Computed values

PBEsol+U predicts that CuV2O6 in P-1 (+2% uniaxial strain along [001]) has a largest single-site spin moment (m_max) of 0.749 μ_B. When unstrained CuV2O6 (triclinic, P-1) is measured, the ordered moment is 0.7 μB (for Cu, 0 K, powder neutron diffraction with NMR extrapolation).